DFT results

PBEsol gives manganese aluminum telluride (MnAl₂Te₄) [Fmm2] (biaxial ε_∥ = -2.4%, (001) plane) (remark: doubtful: the gap is so narrow that the bands may be inverted) a mean electron mass of 0.69 electron masses.
BLYP predicts that B2 AlRu (uniaxial strain ε = +2.4% along [110]) has a lowest optical phonon at the zone centre (negative if imaginary) of 246.6 cm⁻¹.
PBE0 gives orthorhombic CdO₃Ti [Pnma] a calculated band gap of 4.40 eV. In experiments on it, the band gap is 2.8 eV (powder, diffuse reflectance).
PBEsol predicts that zincblende BeSe (uniaxial strain ε = +2% along [110]) (remark: without LO-TO splitting) has a top optical phonon of 508 cm⁻¹. As measured, BeSe (F-43m) has a highest zone-centre phonon of 501 cm⁻¹ (film, Raman scattering).
LDA gives lithium zinc nitride (LiZnN) [F-43m] a bulk modulus of 140 GPa.
r²SCAN gives alpha-Bi2O3 [P21/c] an energy of formation of -1.32 eV per atom. In experiments on Bi2O3 (P21/c), the formation enthalpy is -574 kJ/mol (monoclinic, 298 K).
MACE-MPA-0 (machine-learned potential) predicts that intermetallic AgIn₃ [Immm] (remark: doubtful: it relaxed to a cell whose proportions differ from the given one's by over 8%) has an energy of formation of 0.03 eV per atom.
r2SCAN+D3(BJ) predicts that Sn2SSe3 [P-3m1] (P-3m1 order with 25% unlike pairs) has an energy of formation of -0.47 eV per atom.
PBE gives O₄SiZr [Cmmm] a lattice constant a of 6.413 Å, a lattice constant b of 6.612 Å, a lattice constant c of 2.982 Å, a density of 4.815 g/cm³ and a mean distance to the nearest neighbour of 1.866 Å. Experimentally, O4SiZr (zircon, I41/amd) has a density of 4670 kg/m³.
r2SCAN+D3(BJ) predicts that InS [R3m] (remark: without LO-TO splitting) has a top optical phonon of 296 cm⁻¹. Experiment gives InS (Pnnm) a highest zone-centre phonon of 317.6 cm⁻¹ (single crystal, 300 K, Raman scattering).
vdW-DF-C09 gives h-BN (uniaxial strain ε = -1% along [1-100]) an energy relative to the unstrained cell of 2.398 meV/atom and a uniaxial stress, positive in tension of -9.019 GPa.
LDA predicts that Ge₅Se₂SnTe₄ [Cm] (uniaxial strain ε = -1% along [001]) has a volume of 25.0 Å³ per atom.
LDA gives ordered ZrS₁.₅Se₀.₅ [P3m1] a hole mass (harmonic mean over directions) of 0.288 m_e.
PET-OMAD-S (machine-learned potential) predicts that sodium tin molybdenum oxide (Na₂SnMoO₆) [R-3] has a lowest optical phonon at the zone centre (negative if imaginary) of 59.80 cm⁻¹.
PBE gives Co2HfSi2 [I4/mmm] (-1.5% biaxial strain in the (001) plane) a lattice constant a of 3.680 Å, a lattice constant c of 9.745 Å, a density of 8.873 g/cm³, a mean distance to the nearest neighbour of 2.358 Å, a shortest distance from Hf to its first shell of neighbours of 2.852 Å and a longest distance from Hf to its first shell of neighbours of 3.053 Å.
PBEsol gives ordered Mg₀.₃₇₅Cd₀.₂₅Zn₀.₃₇₅Se [Cmm2] a mean electron mass of 0.12 electron masses.